Computed values

When cubic PtSb (F$\bar{4}$3m, cubic) is calculated with PET-MAD-S 1.6 (machine-learned potential), the mean atomic volume is 26.9 Å³ per atom. Experiment gives PtSb (P63/mmc) a volume of 20.20 Å³/atom (diffraction). When tetragonal LuVS$_4$ (I4$_1$/amd, tetragonal) (-3% uniaxial deformation along [110]) is calculated with hybrid DFT (HSE06), the theoretical energy gap is 1.37 eV. We ran DFT-PBEsol on cubic CuSrH$_3$ (Pm$\bar{3}$m, cubic) (in the CuBaH$_3$ lattice) and found that its theoretical energy gap is 0.00 eV. When tetragonal ZrCd$_2$ (I4/mmm, tetragonal) ((001) biaxial strain, ε$_∥$ = +3%, ε$_⊥$ = 0) is calculated with PET-OMAD-S (machine-learned potential) (remark: without LO-TO splitting), the highest Γ-point phonon frequency is 146 cm^-1. We ran PBE+U on Mn2AlO3F (Pnma) and found that its magnetic moment is 0.00 μ_B/atom. When monoclinic TaW$_2$MoP$_4$ (Cm, monoclinic) (+1.6% biaxial strain parallel to (001)) is calculated with PET-OMAD-S (machine-learned potential), the mean atomic volume is 14.7 Å³ per atom. We ran DFT-PBEsol on cubic Si$_4$GeC$_3$ (P$\bar{4}$3m, cubic) (+3% biaxial strain parallel to (001)) (remark: doubtful) and found that its DOS within ~0.2 eV of E$_F$ is 0.116 states/eV per atom. We ran DFT (LDA) on tetragonal Mg$_2$Pb$_3$As$_3$ (P4mm, tetragonal) and found that its theoretical energy gap is 0.00 eV. When rhombohedral Ga$_4$As$_3$ (R$\bar{3}$m, rhombohedral) is calculated with DFT-PBE, the formation energy from the elements is -0.05 eV per atom. When nickeline (NiAs) (P6$_3$/mmc, hexagonal) (-0.8% biaxial strain parallel to (0001)) is calculated with SevenNet-0 (machine-learned potential), the E$_{strain}$ is 1.118 meV atom⁻¹ and the mean in-plane stress (negative in compression) is -1.548 GPa. We ran rVV10+U on rhombohedral BiSbCr$_2$O$_6$ (R3, rhombohedral) and found that its magnetic moment is 0.60 μ_B/atom. When α-Zr$_2$N$_2$S is calculated with DFT (r2SCAN), the conduction-band effective mass is 0.43 m_e. We ran DFT (LDA) on rhombohedral Rh$_5$PtB$_6$ (R32, rhombohedral) and found that its theoretical energy gap is 0.00 eV. When AgCu2Sb (F-43m) (at 4 GPa) is calculated with PET-MAD-S 1.6 (machine-learned potential), the lowest optical phonon frequency at Γ (imaginary shown as negative) is 63.91 cm^-1. When trigonal ordered HgS$_{0.75}$Se$_{0.25}$ (P3m1, trigonal) is calculated with B3LYP, the theoretical direct band gap is 0.435 eV. When hexagonal Na$_4$CaCS (P$\bar{6}$m2, hexagonal) is calculated with DFT-PBEsol, the a-axis lattice constant is 4.493 angstrom, the length of lattice vector c is 8.608 angstrom, the ρ$_{calc}$ is 1.943 g/cm^3, the mean NN distance is 2.680 angstrom, the shortest center-to-vertex distance in the C coordination polyhedron is 2.594 angstrom and the longest center-to-vertex distance in the C coordination polyhedron is 2.594 angstrom. When monoclinic Sn$_3$Sb$_2$Te$_6$ (C2/m, monoclinic) (+1.5% biaxial strain parallel to (010)) is calculated with PET-OMAD-S (machine-learned potential), the mean atomic volume is 32.5 Å³ per atom. We ran optB88-vdW on Sr5CaSnGeO2 (Amm2) and found that its formation energy from the elements is -1.82 eV per atom. We ran DFT (r2SCAN) on ordered In₀.₂₅Ga₀.₂₅Al₀.₅P (No. 6) (+1.5% uniaxial strain along [010]) and found that its longest center-to-vertex distance in the P coordination polyhedron is 2.554 angstrom and its average lateral strain is -0.357 %. When rhombohedral LaYCr$_2$O$_6$ (R3, rhombohedral) (-1% uniaxial deformation along [0001]) is calculated with MACE-MPA-0 (machine-learned potential), the mean atomic volume is 11.9 Å³ per atom. When orthorhombic HfTa$_2$C$_3$ (Immm, orthorhombic) (+2.25% biaxial strain parallel to (001)) is calculated with optB88-vdW, the mean atomic volume is 11.9 Å³ per atom. When rhombohedral GaAlO$_3$ (R3c, rhombohedral) ((0001) biaxial strain, ε$_∥$ = -3%, ε$_⊥$ = 0) is calculated with HSE06@PBE, the theoretical energy gap is 6.01 eV. As measured, GaAlO3 (alloy, R-3c) has a band gap of 6.45 eV (film, XPS energy-loss onset). When tetragonal SrFeCO$_2$ (P4/mmm, tetragonal) (-1.5% uniaxial deformation along [001]) is calculated with PW91+U, the DOS within ~0.2 eV of E$_F$ is 0.254 states/eV per atom, the near-E$_F$ spin polarization is 11.26 %, the max. atomic spin moment m$_s$ is 3.146 μB, the E$_{strain}$ is 1.755 meV atom⁻¹ and the uniaxial stress (tension positive) is -2.969 GPa. We ran DFT-PBE on hexagonal Sr$_2$Y$_2$CP$_2$ (P$\bar{6}$m2, hexagonal) (+3% uniaxial deformation along [1$\bar{1}$00]) and found that its DOS within ~0.2 eV of E$_F$ is 0.183 states/eV per atom, its E$_{strain}$ is 4.131 meV atom⁻¹ and its uniaxial stress (tension positive) is 1.780 GPa.